Computed values

B2 MnNi (Pm-3m)
functional: DFT-PBEsol
length of lattice vector a: 2.868 angstrom
D_calc: 7.998 g/cm3
average nearest-neighbor distance: 2.484 angstrom
shortest Ni–X distance (X in the first shell): 2.484 angstrom
largest Ni–ligand distance in the first coordination shell: 2.484 angstrom
measured: a = 2.98 Å (diffraction)

HfNbO8Si2 (P-4m2)
functional: MACE-MPA-0 (machine-learned potential)
remark: without LO-TO splitting
highest-frequency Γ mode without LO–TO splitting: 785 cm-1

Co13Lu5Mn6 (R-3m)
functional: DFT-PBE
length of lattice vector a: 4.883 angstrom
c-axis lattice parameter: 48.25 angstrom

AsLi2MgO8PPb (P3)
functional: MACE-MPA-0 (machine-learned potential)
ΔHf: -2.18 eV per atom